ZnTe [P4_2/mnm, #136] / PET-OMat-S (machine-learned potential) / atomic volume 31 A^3/atom [lab value: ZnTe (F-43m): volume 28.08 Å³/atom (diffraction)]
Ag4Pt3 [Imm2, #44] / DFT (r2SCAN) / average DOS within approximately ±0.2 eV of the Fermi level 0.529 states/eV per atom
CaMgMnGa2 [P4/mmm, #123] / DFT (r2SCAN) (remark: doubtful: it includes the strain energy of another functional's geometry) / E_f -0.1 eV/atom
Sc3TiC2 [P6_3/mmc, #194], at a pressure of 6 GPa / vdW-DF2 / computed band gap 0.0 eV